First-principles data

CrB-type CaSi (space group #63), P = 2 GPa; PET-MAD-S 1.6 (machine-learned potential); mean atomic volume: 22.9 A^3/atom [expt.: CaSi (Cmcm) at ambient pressure: volume = 24.22 Å³/atom (diffraction)]
NbCu (space group #194); GGA-PBEsol; mean atomic volume: 16.0 A^3/atom
2H-SiC (space group P63mc); SevenNet-l3i5 (machine-learned potential); mean atomic volume: 10.5 A^3/atom [expt.: volume = 10.34 Å³/atom (diffraction)]
MgZnTe2 (space group P-4m2), -1.5% biaxial strain in the (001) plane; LAK; mean atomic volume: 31.9 A^3/atom
2H delafossite CuInO$_{2}$, P = 4 GPa; GGA-PBEsol; mean atomic volume: 13.3 A^3/atom [expt.: CuInO2 (R-3m) at ambient pressure: volume = 13.60 Å³/atom (diffraction)]
fluorite CdF$_{2}$; r²SCAN+rVV10; mean atomic volume: 13.0 A^3/atom [expt.: volume = 13.03 Å³/atom (diffraction)]
Li$_{3}$Ga$_{2}$ (space group #166); GGA-PBEsol; mean atomic volume: 14.7 A^3/atom [expt.: volume = 15.30 Å³/atom (diffraction)]
ZnSiN$_{2}$ (space group #166), (11$\bar{2}$0)-plane biaxial strain: +1%; GGA-PBEsol; mean atomic volume: 8.7 A^3/atom
wurtzite GeC, (0001)-plane biaxial strain: -1%; GGA-PBEsol; mean atomic volume: 11.8 A^3/atom
rock salt ZnO, P = 3 GPa; rigid-ion Morse (force field); mean atomic volume: 8.9 A^3/atom [expt.: ZnO (P63mc) at ambient pressure: volume = 11.90 Å³/atom (293 K, diffraction)]
diamond-cubic Ge (space group Fd-3m); GGA-PBEsol; mean atomic volume: 22.8 A^3/atom [expt.: volume = 22.64 Å³/atom (298 K, diffraction)]
RbLaO2 (space group R-3m), at 5 GPa; GGA-PBEsol; mean atomic volume: 18.1 A^3/atom [expt.: RbLaO2 (R-3m) at ambient pressure: volume = 19.82 Å³/atom (diffraction)]
c-BP, (111)-plane biaxial strain: -4.5%; GGA-PBEsol; mean atomic volume: 10.7 A^3/atom [expt.: unstrained BP (F-43m): volume = 11.77 Å³/atom (diffraction)]
K2Te (space group Fm-3m), -1% biaxial strain in the (001) plane; GGA-PBE; mean atomic volume: 45.9 A^3/atom [expt.: unstrained K2Te (Fm-3m): volume = 45.15 Å³/atom (diffraction)]
Hf$_{4}$CN$_{3}$ (space group #221); PET-OMAD-S (machine-learned potential); mean atomic volume: 11.6 A^3/atom
Ga2AlP3 (space group I-4m2); PET-OMat-S (machine-learned potential); mean atomic volume: 20.9 A^3/atom